Simulation summary

Calculations on PbGe in P63mc, hexagonal with GGA-PBEsol yield an average volume per atom of 32 A^3/atom.
Experimentally, unstrained CaTe (Fm-3m) has a volume of 31.93 Å³/atom (diffraction). With PET-OMat-S+D3(BJ) (machine-learned potential), we obtain for CaTe in P63/mmc, hexagonal (uniaxial strain ε = +0.5% along [1-100]) an average volume per atom of 32 A^3/atom.
Calculations on ordered PbSnS1.5Se0.5 in Cm, monoclinic with r²SCAN yield an average volume per atom of 27 A^3/atom.
With GGA-PBEsol, we obtain for ordered LiTe0.25S0.75 in P1, triclinic an average volume per atom of 19 A^3/atom.
Calculations on MgBi2F12 in P-1, triclinic with vdW-DF2 yield an average volume per atom of 15 A^3/atom.
With PET-OMat-S (machine-learned potential), we obtain for Sc2SiTe in R-3m, rhombohedral (ε_biax = -1% in the (10-10) plane) an average volume per atom of 23 A^3/atom.
With HSEsol, we obtain for CdIn2GeN4 in I-42m an average volume per atom of 14 A^3/atom.
Calculations on W2MoS6 in Cm, monoclinic with GFN1-xTB (tight binding) (remark: doubtful: it relaxed to a cell whose proportions differ from the given one's by over 8%) yield an average volume per atom of 17 A^3/atom.
With r²SCAN, we obtain for YCo2Ge2 in I4/mmm, tetragonal (ε_biax = +3% in the (001) plane) an average volume per atom of 16 A^3/atom.
Calculations on Al3GaTeSe2S in Pm with rVV10 yield an average volume per atom of 27 A^3/atom.
Experimentally, InS (Pnnm) has a volume of 23.29 Å³/atom (diffraction). With vdW-DF3-opt2, we obtain for InS in Fmm2, orthorhombic an average volume per atom of 27 A^3/atom.
With GGA-PBEsol, we obtain for LiInTe2 in P-3m1, trigonal (pressure: 4 GPa) an average volume per atom of 24 A^3/atom.
With PET-OMat-S+D3(BJ) (machine-learned potential), we obtain for YScIn2N4 in C2/m, monoclinic an average volume per atom of 13 A^3/atom.
Calculations on ordered Sn0.5Ge0.5Se2 in C2, monoclinic with r²SCAN yield an average volume per atom of 30 A^3/atom.
In experiments on unstrained RuAs2 (Pnnm), the volume is 16.61 Å³/atom (diffraction). With PET-OMat-S+D3(BJ) (machine-learned potential), we obtain for marcasite-type RuAs2 (uniaxial strain ε = +1% along [001]) an average volume per atom of 17 A^3/atom.
With r²SCAN, we obtain for ordered Sn0.5Ge0.2Si0.3 in Imm2, orthorhombic (ε_biax = -0.8% in the (100) plane) an average volume per atom of 27 A^3/atom.